DFT results

[r²SCAN] WTiSi (P4/nmm): average volume per atom = 15.6 A^3/atom
[PET-OMAD-S (machine-learned potential)] niobium gallium carbide (R-3m): average volume per atom = 14.3 A^3/atom
[HSE06+D3] Mg2BrI3 (Pm): average volume per atom = 33.5 A^3/atom
[r²SCAN] SnCa2Te3 (Immm), -2% uniaxial strain along [010]: average volume per atom = 32.2 A^3/atom
[r²SCAN] Sn4CaSe3S2 (Cm): average volume per atom = 26.4 A^3/atom
[HSE] BaAsO3 (Fm-3m): average volume per atom = 12.9 A^3/atom
[HSE] SrCaCdAsSb (Cmc21), +1% uniaxial strain along [100]: average volume per atom = 29.8 A^3/atom
[mBEEF] Mg3Ba (P63/mmc): average volume per atom = 34.0 A^3/atom
[OFR2] NbSi3C4 (R3m): average volume per atom = 11.4 A^3/atom
[HSE] AgTeF6 (Fm-3m), +2.4% biaxial strain in the (111) plane: average volume per atom = 21.0 A^3/atom
[r²SCAN] ordered AlP0.4As0.6 (I-4m2), +1% biaxial strain in the (110) plane: average volume per atom = 22.1 A^3/atom
[r2SCAN+D3(BJ)] AgI (Cmme): average volume per atom = 34.9 A^3/atom [experiment: AgI (P6mm): volume = 34.45 Å³/atom (diffraction)]